Simulation summary

monoclinic indium germanate, pressure: 5 GPa by PBE -> lattice constant a 6.704 Å, lattice constant b 8.807 Å, lattice constant c 4.951 Å, density 5.653 g/cm³, mean distance to the nearest neighbour 1.823 Å, shortest distance from In to its first shell of neighbours 2.125 Å [expt.: In2Ge2O7 (C2/m): a = 6.647, b = 8.773, c = 4.918 Å (300 K, X-ray diffraction, on the paper's own axes)]
MgAu2SiO4 (space group P-3m1) by PBE+U+D3(BJ) -> density of states within about 0.2 eV of the Fermi level 0.689 states/eV per atom
BaSrZr2O6 (space group P4/mmm), biaxially strained by +1.5% in the (001) plane, cell otherwise fixed by PET-OMAD-S+D3(BJ) (machine-learned potential) -> energy relative to the unstrained cell 7.715 meV/atom, mean in-plane stress, positive in tension 5.623 GPa
Cu3Au-type Mg3In by PET-OMat-S (machine-learned potential) -> shear modulus (Hill average) 15.55 GPa, Young's modulus (Hill average) 40.74 GPa, elastic constant C11 51.55 GPa, elastic constant C12 27.79 GPa, elastic constant C44 18.63 GPa, Poisson's ratio (Hill average) 0.310
D022 tantalum trialuminide (space group I4/mmm) by r2SCAN (remark: without LO-TO splitting) -> highest zone-center phonon frequency 369 cm⁻¹
GaAlN2 (space group Cm), (100) plane strained biaxially by -1% by PBE0@PBE -> theoretical smallest direct gap 5.060 eV
SnPtS4 (space group P-3m1) by PBE0 -> theoretical band gap 2.0 eV
zirconium titanate (space group C2) by SevenNet-0 (machine-learned potential) -> volume 27 Å³ per atom